First-principles data

DFT-PBEsol predicts that trigonal WMoN2 (P3m1) (remark: without LO-TO splitting) has a highest Γ-point phonon frequency of 745 cm^-1.
PET-OMAD-S (machine-learned potential) gives tetragonal CoNi2Al3(110) surface (P4/mmm) (film thickness 6.0 Å) an E_surf of 1.89 J/m^2.
DFT (r2SCAN) gives the (010) surface of SnGeS2 (Cm) (7.7 Å film) a calculated min. direct gap of 0.991 eV.
DFT-PBE predicts that trigonal InGaAsP(11-20) surface (P3m1) (film thickness 8.3 Å) has an E_surf of 0.47 J/m^2.
DFT-PBEsol predicts that hexagonal Co3Zn2O8 (P6_3mc) has an enthalpy of formation of -1.13 eV atom⁻¹.
In experiments on MnB2 (P6/mmm), the ordered moment is 2.6 μB (for Mn, by neutron diffraction). DFT-PBEsol predicts that hexagonal MnB2 (P6/mmm) has a density of states within about 0.4 eV of the Fermi energy of 0.269 states/eV per atom and a maximum spin magnetic moment on a single atom of 2.178 μ_B.
Measurements on Mo (Im-3m) find a = 3.147 Å (bcc, 298 K) and a density of 10.22 g/cm³ (at STP). DFT (r2SCAN) gives Mo a cell parameter a of 3.153 angstrom, a volumetric mass density of 10.16 g cm⁻³, an avg. NN distance r_NN of 2.731 angstrom and a minimum distance between any two atoms of 2.731 angstrom.
DFT (r2SCAN) gives cubic Na3AgO (Pm-3m) a calculated electronic band gap of 0.60 eV.